PET-OMat-S (machine-learned potential) gives tetragonal Co2Sb (P4/nmm, #129) a cell volume per atom of 14.6 Å3/atom.

DFT (PBE) gives hexagonal WFe2 (P6_3/mmc, #194) (remark: doubtful) a density of states within about 0.4 eV of the Fermi energy of 1.135 states/eV per atom, a spin polarization near E_F of 8.24 % and a maximum atom-resolved spin moment of 1.171 μ_B.

DFT (PBEsol) gives CuAu-ordered In0.5Ga0.5Sb a cell parameter a of 4.467 angstrom and a c-axis lattice parameter of 6.326 angstrom.

DFT (r2SCAN) predicts that orthorhombic NbTi2ZrHfN5 (Imm2, #44) has a density of states within about 0.4 eV of the Fermi energy of 0.402 states/eV per atom and a mixing enthalpy with respect to Imm2 HfTi3NbN5 and Imm2 HfZr3NbN5 of 18.39 meV per atom.

MACE-MPA-0 (machine-learned potential) predicts that a monoclinic W3Ge2Si4(010) slab (C2/m, #12) (9.2 Å film) has a surface energy of 1.68 J/m².

DFT (r2SCAN) gives the F_i^{×} defect in triclinic ordered Hf0.25Zr0.75S2 (P1, #1) (24-atom cell, from the pure elements) (remark: doubtful: it includes the strain energy of another functional's geometry) an E_form of -1.74 eV.

DFT-LDA gives hexagonal ZnPbSSe (P6_3mc, #186) (remark: doubtful: it includes the strain energy of another functional's geometry) an enthalpy of formation of -0.52 eV atom⁻¹.

As measured, AgLi (Pm-3m) has a volume of 15.90 Å³/atom (diffraction). DFT (PBEsol) predicts that B2 AgLi has a cell volume per atom of 15.2 Å3/atom.

PET-OMat-S (machine-learned potential) predicts that Pt2Li3AgH4 (C2) (remark: doubtful) has a G_H of 20.38 GPa, a VRH Young's modulus of 54.33 GPa, a largest normal-mode wavenumber at the simulation cell's Brillouin-zone center of 1910 cm^-1, a Poisson's ratio (Hill) of 0.333, a longitudinal acoustic velocity (polycrystalline average) of 3.151 km s⁻¹ and a polycrystalline shear wave velocity of 1.578 km s⁻¹.

DFT (PBEsol) predicts that a thin film exposing the (110) face of V4Ta (about 8 Å thick ({321} on the underlying cubic axes), with Ti for the outermost V) has a density of states within about 0.2 eV of the Fermi energy of 1.472 states/eV per atom.

DFT (PBEsol) gives Nb3MoO6 (R3) a volumetric mass density of 7.043 g/cm³, an avg. NN distance r_NN of 2.082 angstrom, a cell parameter a of 4.851 angstrom, a c-axis lattice parameter of 16.33 angstrom and an average distance from Nb to its 6 nearest neighbors of 2.112 angstrom.

DFT (PBE) gives an orthorhombic NiCoGeSi(010) slab (Pmn2_1, #31) (16.0 Å film) a work function of 4.69 eV.

SevenNet-0 (machine-learned potential) predicts that the Vac_O^{×} defect (next to 1 Al) in hexagonal ordered InGa0.5Al0.5O3 (P-6m2, #187) (30-atom cell, from the pure elements) has an E_form of 4.50 eV.

DFT (PBEsol) gives a tetragonal SnF2(001) slab (8.2 Å film) an E_vac − E_VBM of 5.80 eV.

Measurements on Ag (Fm-3m) find a mean surface energy of 1.14 J/m² (crystal-vapour). BLYP gives a cubic Ag(111) slab (Fm-3m, #225) (12.0 Å film) a surface energy of 0.55 J/m².

DFT-LDA gives the (010) surface of Ni2GeSi (Pmc21) (17.2 Å film) (remark: doubtful: it includes the strain energy of another functional's geometry) a surface energy of 2.35 J/m².

DFT (PBEsol) predicts that monoclinic AlGa2As3 (Cm, #8) has a computed largest energy gap near the Fermi level of 0.860 eV and a computed ε(lowest unoccupied) − ε(highest occupied) of 0.860 eV.

hybrid DFT (HSE06) gives the (100) surface of Sr2Ca2Bi2O (Imm2) (9.6 Å film) an E_vac − E_VBM of 3.16 eV.

HSE06@PBE predicts that an orthorhombic HfGeO4(100) slab (Cmmm, #65) (16.5 Å film) has a computed VBM–CBM gap of 2.56 eV.

rev-vdW-DF2 predicts that a trigonal Si2CGe(11-20) slab (P3m1, #156) (7.0 Å film) has an electron affinity χ of 4.56 eV.

BLYP+U predicts that the Sb_i^{×} defect in cubic Ni3Zr3Sb4 (I-43d, #220) (40-atom cell) has a computed ε(lowest unoccupied) − ε(highest occupied) of 0.000 eV.

WC gives the Cu_P^{×} defect in hexagonal CuCaP (P6_3/mmc, #194) (24-atom cell, from the pure elements) (remark: doubtful: it includes the strain energy of another functional's geometry) an E_form of 3.10 eV.

DFT (PBE) predicts that a thin film exposing the (110) face of BiIn (about 10 Å thick, with P for the outermost Bi) has an electron affinity χ of 4.67 eV.

DFT (PBEsol) gives CoNiP2 (Pmma) a computed VBM–CBM gap of 0.00 eV.